DFT results

[DFT-PBE] CaCuOTe (Cmcm, #63): near-Fermi-level density of states (DOS, window half-width ≈ 0.2 eV) = 0.240 states/eV per atom
[DFT (LDA)] VO2 (P42/mnm, #136), fixed NbO2 cell: near-Fermi-level density of states (DOS, window half-width ≈ 0.2 eV) = 0.725 states/eV per atom, spin polarisation of the electronic states near the Fermi level = 89.65 %, max. atomic spin moment m_s = 0.837 Bohr magnetons
[DFT (LDA)] W2C (P-31m, #162), under biaxial strain of +3% in the (0001) plane, other dimensions fixed: near-Fermi-level density of states (DOS, window half-width ≈ 0.2 eV) = 0.632 states/eV per atom
[RPBE] BaSrTa2O6 (P4/mmm, #123): near-Fermi-level density of states (DOS, window half-width ≈ 0.2 eV) = 0.248 states/eV per atom
[vdW-DF-cx] GaS (Fm-3m): near-Fermi-level density of states (DOS, window half-width ≈ 0.2 eV) = 0.415 states/eV per atom, mean Fermi velocity ⟨v_F⟩ = 8.834 10⁵ m/s, ΔE relative to R-3m = 186.6 meV per atom
[DFT (LDA)] BaScInSi2 (Cmmm), +1.2% biaxial strain in the (001) plane: near-Fermi-level density of states (DOS, window half-width ≈ 0.2 eV) = 0.512 states/eV per atom
[DFT-PBEsol] TaFePtNi (P4mm): near-Fermi-level density of states (DOS, window half-width ≈ 0.2 eV) = 0.957 states/eV per atom, mean Fermi velocity ⟨v_F⟩ = 3.151 10⁵ m/s, spin polarisation of the electronic states near the Fermi level = -46.97 %, max. atomic spin moment m_s = 2.845 Bohr magnetons
[PW91] NaSn3 (Pm-3m, #221), under uniaxial strain of -2.4% in the [001] direction: near-Fermi-level density of states (DOS, window half-width ≈ 0.2 eV) = 0.431 states/eV per atom
[DFT (LDA)] TaMo3C4 (Pm-3m, #221) (remark: doubtful): near-Fermi-level density of states (DOS, window half-width ≈ 0.2 eV) = 0.559 states/eV per atom
[revPBE] Pd, under 7.5 GPa pressure: near-Fermi-level density of states (DOS, window half-width ≈ 0.2 eV) = 2.033 states/eV per atom, mean Fermi velocity ⟨v_F⟩ = 3.054 10⁵ m/s
[revPBE+D3(BJ)] ordered Sn0.25Ge0.75 (P3m1, #156), under biaxial strain of +1.5% in the (11-20) plane, other dimensions fixed: near-Fermi-level density of states (DOS, window half-width ≈ 0.2 eV) = 0.073 states/eV per atom
[revPBE] B20 NiSi (P213, #198), under uniaxial strain of +4.5% in the [110] direction: near-Fermi-level density of states (DOS, window half-width ≈ 0.2 eV) = 0.314 states/eV per atom
[DFT (LDA)] LaFeO3 (R-3c, #167), FM: near-Fermi-level density of states (DOS, window half-width ≈ 0.2 eV) = 0.478 states/eV per atom, spin polarisation of the electronic states near the Fermi level = -60.57 %, max. atomic spin moment m_s = 2.892 Bohr magnetons; vs measured: LaFeO3 (orthorhombic perovskite, Pnma): ordered moment 4.6 μB (for Fe)
[DFT (r2SCAN)] rock-salt NbC (Fm-3m), at 10 GPa: near-Fermi-level density of states (DOS, window half-width ≈ 0.2 eV) = 0.341 states/eV per atom, mean Fermi velocity ⟨v_F⟩ = 8.653 10⁵ m/s
[WC] PdNi3Si4 (Pm, #6): near-Fermi-level density of states (DOS, window half-width ≈ 0.2 eV) = 0.258 states/eV per atom
[DFT-PBEsol] Cu3Au-type PdCu3, P4/mmm configuration 2 prior to optimization: near-Fermi-level density of states (DOS, window half-width ≈ 0.2 eV) = 0.387 states/eV per atom
[DFT-PBE] ordered Ni2Ge1.5Si1.5 (P-6m2, #187): near-Fermi-level density of states (DOS, window half-width ≈ 0.2 eV) = 0.302 states/eV per atom
[rev-vdW-DF2] Ge4SnC3 (P3m1, #156), under biaxial strain of +0.5% in the (0001) plane: near-Fermi-level density of states (DOS, window half-width ≈ 0.2 eV) = 0.221 states/eV per atom
[rSCAN] NbSi2C3 (Imm2, #44): near-Fermi-level density of states (DOS, window half-width ≈ 0.2 eV) = 0.408 states/eV per atom
[DFT-PBEsol] BaTl2 (P63/mmc, #194), under biaxial strain of +1% in the (0001) plane (remark: doubtful): near-Fermi-level density of states (DOS, window half-width ≈ 0.2 eV) = 0.183 states/eV per atom
[LAK] TaTi2Ni2Si3 (Pm), on the lattice of HfTi2Ni2Si3: near-Fermi-level density of states (DOS, window half-width ≈ 0.2 eV) = 0.812 states/eV per atom
[MS2] HfTiNb2C2N2 (P3m1, #156), under uniaxial strain of -1% in the [11-20] direction: near-Fermi-level density of states (DOS, window half-width ≈ 0.2 eV) = 0.226 states/eV per atom
[DFT (r2SCAN)] W4Nb3 (C2/m, #12): near-Fermi-level density of states (DOS, window half-width ≈ 0.2 eV) = 0.468 states/eV per atom
[DFT-PBEsol] PdNb2S3Se3, free-standing 2D crystal, in-plane ε_xx = ε_yy = +2.4%: near-Fermi-level density of states (DOS, window half-width ≈ 0.2 eV) = 0.160 states/eV per atom, strain energy = 10.72 meV per atom, mean normal membrane stress (tension positive) = 2.268 N/m
[WC] Pb2CoZnS4 (P4/mmm, #123), under 1 GPa pressure: near-Fermi-level density of states (DOS, window half-width ≈ 0.2 eV) = 0.570 states/eV per atom, spin polarisation of the electronic states near the Fermi level = -74.46 %, max. atomic spin moment m_s = 1.420 Bohr magnetons
[DFT (LDA)] TiMo (Pm-3m, #221): near-Fermi-level density of states (DOS, window half-width ≈ 0.2 eV) = 1.608 states/eV per atom, ΔE relative to Cmmm = 44.40 meV per atom
[DFT (r2SCAN)] hcp Re: near-Fermi-level density of states (DOS, window half-width ≈ 0.2 eV) = 0.742 states/eV per atom
[r2SCAN+rVV10] GeSiSb2Cl2 (Pmm2) (remark: doubtful): near-Fermi-level density of states (DOS, window half-width ≈ 0.2 eV) = 0.356 states/eV per atom
[DFT-PBEsol] W2Ni3Co3 (Amm2, #38): near-Fermi-level density of states (DOS, window half-width ≈ 0.2 eV) = 0.785 states/eV per atom
[vdW-DF] NiCoB2 (P21/m, #11): near-Fermi-level density of states (DOS, window half-width ≈ 0.2 eV) = 0.497 states/eV per atom
[rSCAN] WAl (P-6m2, #187), fixed TiAl cell: near-Fermi-level density of states (DOS, window half-width ≈ 0.2 eV) = 0.570 states/eV per atom, mean Fermi velocity ⟨v_F⟩ = 6.541 10⁵ m/s
[rSCAN] ordered Sn0.5Ge0.5 (P3m1, #156): near-Fermi-level density of states (DOS, window half-width ≈ 0.2 eV) = 0.477 states/eV per atom, mean Fermi velocity ⟨v_F⟩ = 10.06 10⁵ m/s